Computed values

Compound, Space group, Case, expt., Functional, Remark, Cell volume per atom [A^3/atom]
2H-tantalum(IV) sulfide, P6₃/mmc, +0.5% biaxial strain parallel to (0001), unstrained TaS2 (P63/mmc): volume 19.18 Å³/atom (diffraction), HSE06+D3(BJ), -, 18
Au2AlInO4, R-3m, -, -, PET-OMat-S (machine-learned potential), -, 13
Ni3Cu5, P4mm, +1% uniaxial strain along [110], -, PBEsol, -, 11
In₂B₂N₃As, Imm2, -, -, PET-OMat-S (machine-learned potential), -, 14
Fe2Pt3Co7, C2/m, -, -, PBEsol, -, 12
Co₄Fe₈SiGe₃, P4̄3m, -, -, PBEsol, -, 11
Hf₂CN, Pmm2, -, -, PBEsol, -, 12
RbAgC2, P42/mmc, -, -, r²SCAN, -, 27
Hf₃Ge₂, P4/mbm, -3.6% biaxial strain parallel to (001), -, r²SCAN, -, 18
GaIn₃As₂Sb₂, Pmm2, -, -, r²SCAN, -, 30
Ta3VMoC5, Cm, -, -, PET-OMat-S (machine-learned potential), -, 11
Ru₃WNb₂Ti₂, P4mm, "P4mm-type order, 33% pairs of dissimilar atoms", -, PBEsol, -, 15
CClN, I4mm, at 4 GPa, CClN (Pmmn) at ambient pressure: volume 21.63 Å³/atom (diffraction), PBEsol+D3(BJ), -, 17
AlFeCo₇Ta₃, P3m1, -, -, r²SCAN, -, 13
Li₂Ba₂SbBi, P6̄m2, -, -, r²SCAN, -, 33
PdAgNi₈La₄Sb₆, I4̄2m, -, -, SevenNet-0 (machine-learned potential), -, 20
NaCuC2, P4/mmm, -, -, r2SCAN+D3(BJ), -, 17
AuGe₄, Ccce, -, -, r²SCAN, -, 19
Tl₆Pd, P4/mmm, -, -, r²SCAN, -, 28
tungsten(VI) oxide (WO₃), P6/mmm, -, WO3 (P21/c): volume 13.24 Å³/atom (diffraction), TM, -, 11
In₆Ag₃Ni₂Co, Pm, -, -, SevenNet-0 (machine-learned potential), -, 18
Mo₂Re₂TaTi, Imm2, under 10 GPa, -, PBEsol, -, 16
ordered IrGa₀.₂Al₀.₈, P4/mmm, -, -, rSCAN, -, 14
ZnS, P3m1, -2% biaxial strain in the (10-10) plane, "unstrained ZnS (16-layer polytype, P63mc): volume 19.78 Å³/atom (diffraction)", Stillinger-Weber (force field), -, 19
GaPd₂Mn, I4/mmm, -, -, LDA, -, 14
Bi5As4S, Immm, -, -, PBEsol, -, 26
Zn₅NiTi₂, I4/mmm, +0.5% biaxial strain parallel to (110), -, HSE06, -, 14
ordered Si₀.₅Sn₀.₅, P3m1, -, -, PBEsol, -, 27
NiZr₂Si, Pmma, -, -, r²SCAN, -, 17
NiTa₂Si₂, P4/mbm, -, -, r²SCAN, -, 14
Zr5Zn, P4/mmm, -, -, PBEsol, -, 21
NbMn₂S₄, C2/m, -, -, r²SCAN, doubtful: it relaxed to a cell whose proportions differ from the given one's by over 8%, 18